First-principles data

As measured, unstrained CdZn5Se6 (alloy, F-43m) has a band gap of 2.43 eV (295 K, free-exciton photoluminescence). With DD-RSH-CAM, we obtain for CdZn₅Se₆ [R3m] (lattice parameters set to CdZn₅S₆ values) a calculated smallest direct gap of 2.918 eV.

Calculations on LaAuS₂ [Pmma] with DFT (r2SCAN) yield a lattice constant a of 5.950 Å, a lattice constant b of 5.862 Å, a lattice constant c of 5.840 Å, a density of 6.521 g/cm³ and a mean distance to the nearest neighbour of 2.627 Å.

With hybrid DFT (HSE06), we obtain for MgY₂ScAs [P4/mmm] a lowest optical phonon at the zone centre (negative if imaginary) of 72.64 cm⁻¹.

Calculations on ordered ScTaSn₀.₇₅Ge₀.₂₅ [I4mm] with DFT (r2SCAN) yield an energy of formation of -0.48 eV/atom.

Calculations on AuPd₂Sn₂Sb [R-3m] with HSEsol (remark: doubtful) yield a density of states within about 0.2 eV of the Fermi level of 0.363 states/eV per atom.

Calculations on ordered Ga₀.₈Al₀.₂P₀.₈Sb₀.₂ [Imm2] (ε_biax = -3% in the (001) plane, all other strains zero) with hybrid DFT (HSE06) yield a calculated band gap of 1.04 eV.

With DFT (r2SCAN), we obtain for ordered Zn₀.₂₅Hg₀.₇₅Te [R3m] a density of 7.249 g/cm³, a mean distance to the nearest neighbour of 2.770 Å, a lattice constant a of 4.564 Å, a lattice constant c of 44.86 Å and a mean distance from the Zn site to its 4 nearest neighbours of 2.717 Å.

Calculations on Ca2ScBiO6 [R-3] with DFT (PBEsol) yield an energy of formation of -2.50 eV/atom.

With AM05, we obtain for MgTiCuZn [F-43m] (+3% (110) biaxial strain) a density of states within about 0.2 eV of the Fermi level of 0.553 states/eV per atom, a mean Fermi velocity of 4.015 10⁵ m/s, an energy relative to the unstrained cell of 16.76 meV/atom and a mean in-plane stress, positive in tension of 5.710 GPa.

Calculations on HfZr₂VN₄ [Pmmm] (lattice parameters set to HfZr₂NbN₄ values) with DFT (PBEsol) yield a density of states within about 0.2 eV of the Fermi level of 0.451 states/eV per atom, a spin polarisation near the Fermi level of 19.30 % and a largest spin moment on one atom of 1.197 μB.

Calculations on SnSiGe2 [Fmm2] (+4.5% biaxial strain in the (010) plane) with DFT (r2SCAN) yield a lattice constant a of 4.318 Å, a lattice constant b of 9.527 Å, a lattice constant c of 10.75 Å, a density of 4.387 g/cm³, a mean distance to the nearest neighbour of 2.503 Å and a shortest distance from Si to its first shell of neighbours of 2.457 Å.

With DFT (LDA), we obtain for Zn2Sb [P63/mmc] (on the lattice of Au2Sb) a calculated band gap of 0.00 eV.

With DFT (PBEsol), we obtain for hexagonal Mg₃BN₃ (+1.5% uniaxial strain parallel to [1-100]) a lowest optical phonon at the zone centre (negative if imaginary) of 47.21 cm⁻¹.

Calculations on RbScS₂ [P6₃/mmc] with PET-OMAD-S+D3(BJ) (machine-learned potential) yield a mean lattice thermal conductivity at 300 K of 5.172 W/(m K), a lattice thermal conductivity across the c axis at 300 K of 5.945 W/(m K), a lattice thermal conductivity along the c axis at 300 K of 3.625 W/(m K) and a mean lattice thermal conductivity at 300 K with a single isotope of each element of 5.208 W/(m K).

Calculations on BiAsSe [C2/m] (at 1 gigapascals) with BEEF-vdW yield a volume of 28.7 Å³/atom.

Calculations on SrRhSi [P4/nmm] with hybrid DFT (HSE06) yield a bulk modulus of 40 GPa.